Calculated properties

With r2SCAN meta-GGA, we obtain for ordered Mg0.25Cd0.75Se0.5Te0.5 (Cmm2, No. 35) a lowest Γ-point phonon frequency excluding acoustic modes (imaginary reported as negative) of 38.24 1/cm, an average lattice thermal conductivity at room temperature of 4.159 W/(m·K) and an orientation-averaged phonon thermal conductivity at room temperature for isotopically pure material of 4.233 W/(m·K).

Calculations on MoRu2IrAl2 (I4mm) with HSE12s yield a calculated energy band gap of 0.00 eV.

With HSE06 hybrid DFT, we obtain for LiBC4As4 (P-43m, No. 215) a formation energy of 1.08 eV/atom.

With HSE06 hybrid DFT, we obtain for Sn3Si11 (R3m, No. 160) a calculated energy band gap of 0.58 eV.

Calculations on YPt2Zn (I4/mmm) with DFT-LDA yield a density of states N(E) averaged over approximately EF ± 0.2 eV of 0.334 states/eV per atom and an average electron speed at the Fermi level of 6.883 10⁵ m/s.

With DFT (PBEsol), we obtain for Pd2CuAl3 (P-3m1, No. 164) (remark: without LO-TO splitting) a highest Γ-point phonon frequency of 295 1/cm.

Calculations on Nb9Fe2Ru (C2/m, No. 12) (+1% (001) biaxial strain) with DFT (PBEsol) yield a volume of 16.0 Å^3/atom.

Calculations on AgCu2AsTe4 (I-42m) (+1.6% biaxial strain in the (001) plane, other dimensions held) with optB88-vdW yield a calculated energy band gap of 0.00 eV.

Calculations on Ga2BiPO8 (Cmmm, No. 65) with revPBE0 yield a calculated energy band gap of 2.02 eV.

Calculations on Ca2Rh2Mg (Immm, No. 71) with DFT (PBEsol) yield an incompressibility of 69 GPa.

Calculations on double perovskite Ba2ErSbO6 with DFT (PBEsol) yield a formation energy of -2.69 eV/atom.

With DFT (PBEsol), we obtain for InGeSb2 (R-3m, No. 166) an elastic stiffness c13 of 53.12 GPa, an elastic stiffness c33 of 80.54 GPa, an elastic stiffness c44 of 38.99 GPa, a Hill-averaged Poisson ratio of 0.339, a longitudinal wave speed cL in a polycrystal of 3.615 km/s and a S-wave velocity of the polycrystalline material of 1.785 km/s.

Calculations on ScGaN2 (P3m1) (-1.5% uniaxial strain along [1-100]) with PET-MAD-S 1.6 (machine-learned potential) yield a lowest Γ-point phonon frequency excluding acoustic modes (imaginary reported as negative) of 145.8 1/cm.

Experimentally, Ti3Ir (Pm-3n) has a volume of 15.64 Å³/atom (diffraction). Calculations on Ti3Ir (Fm-3m) with MACE-MPA-0 (machine-learned potential) yield a volume of 15.5 Å^3/atom.

With r2SCAN meta-GGA, we obtain for RhIr2Mg3 (P4/mmm, No. 123) a lowest Γ-point phonon frequency excluding acoustic modes (imaginary reported as negative) of 92.36 1/cm.

Calculations on ordered Ta0.75Nb0.25Pd2 (C2/m, No. 12) with LDA (VWN) yield a calculated energy band gap of 0.00 eV.